Simulation summary

PBEsol run on ZnCd₃SSe₂Te (space group Cm, #8), +3% uniaxial deformation along [010], cell otherwise fixed (remark: without LO-TO splitting) finished: highest phonon wavenumber at q = 0 (without LO–TO splitting) = 256 cm⁻¹
PBEsol run on Na4BaSb2 (space group R-3m) finished: effective mass of electrons = 0.10 mₑ
PBEsol+D3(BJ) run on In2AlP2As (space group I-4m2) finished: harmonic mean of the directional hole effective masses = 0.152 mₑ
PET-OMAD-S (machine-learned potential) run on W2IrPt (space group P4/mmm) finished: C44 = 207.7 GPa, Poisson's ratio (Voigt–Reuss–Hill average) = 0.267, longitudinal sound velocity vl (polycrystalline) = 5.187 km/s, speed of sound (shear waves, polycrystal) = 2.925 km/s, θD from the mean sound velocity = 393.8 K
mBEEF run on Sr2OPo (space group P4/nmm), +3% shear strain between [001] and [110] finished: strain energy Es = 1.161 meV/atom, shear stress τ = 0.436 GPa
HSE06 run on B₇P₂Bi₃Sb₂ (space group R3m, #160), under an applied pressure of 7.5 GPa finished: theoretical VBM–CBM gap = 0.6 eV
HISS run on Mg₂AgZn₂Hg (space group C2/m, #12) finished: density of states within about 0.2 eV of the Fermi energy = 0.220 states/eV per atom
LDA run on HfTi₅N₆ (space group P4/mmm, #123) finished: theoretical VBM–CBM gap = 0.0 eV
HSE06+D3 run on Bi₂OS₂ (space group P4/nmm, #129), (110) in-plane biaxial strain of +1.5% finished: theoretical VBM–CBM gap = 1.2 eV [experimental value: unstrained Bi2OS2 (tetragonal layered, CeOBiS2 type, P4/nmm): band gap 0.99 eV (powder, diffuse reflectance)]
TPSS run on Cs₂MgC₂O₆ (space group R3̄m, #166) finished: effective mass of electrons = 0.66 mₑ
mBEEF run on TaIrCuAl (space group F-43m) finished: average volume per atom = 14 Å3/atom
HSE06 run on Sr2ZnAlIn2 (space group P1) finished: average volume per atom = 27 Å3/atom
HSE06 run on KAg₄NBr₂ (space group R3̄m, #166) (remark: doubtful: it includes the strain energy of another functional's geometry) finished: formation enthalpy = 0.0 eV/atom
WC run on Hf2Ir2BiSb (space group P-4m2) (remark: doubtful: the gap is so narrow that the bands may be crossed or inverted) finished: theoretical VBM–CBM gap = 0.1 eV
PBEsol run on AuCu₂Zn (space group P4/mmm, #123) finished: lowest zone-center optical phonon frequency (negative if imaginary) = 106.8 cm⁻¹
PBEsol run on Al₄AsSb₃ (space group P3m1, #156), under uniaxial strain of -1.5% in the [0001] direction finished: average volume per atom = 27 Å3/atom
r2SCAN run on KCl2F (space group P4/mmm), on the lattice of RbCl2F finished: lowest zone-center optical phonon frequency (negative if imaginary) = 61.20 cm⁻¹, average electronic part of the relative permittivity = 2.801, direction-averaged n(0) = 1.673, optical birefringence (extraordinary minus ordinary) = 0.742
PBEsol run on LiAlO₂ (space group I4̄2d, #122), keeping the LiGaO₂ lattice finished: static k value = 7
r2SCAN+SOC run on HfTiWN₃ (space group I4mm, #107) (remark: doubtful) finished: density of states within about 0.2 eV of the Fermi energy = 0.290 states/eV per atom
HSE06 run on GaAlO₂ (space group R3̄m, #166), under uniaxial strain of -2.4% in the [11̄00] direction (remark: doubtful) finished: theoretical VBM–CBM gap = 0.8 eV
SevenNet-0 (machine-learned potential) run on Rb₃LaF₆ (space group C2/m, #12) finished: formation enthalpy = -3.3 eV/atom
HSE06 run on BaGa₂O₄ (space group Ama2, #40) finished: theoretical VBM–CBM gap = 4.8 eV
LDA run on Tl4As3Bi (space group P-43m) (remark: without LO-TO splitting) finished: highest phonon wavenumber at q = 0 (without LO–TO splitting) = 179 cm⁻¹
r2SCAN run on CaCdZn2S4 (space group Amm2), +1.5% uniaxial strain along [100] (remark: without LO-TO splitting) finished: highest phonon wavenumber at q = 0 (without LO–TO splitting) = 320 cm⁻¹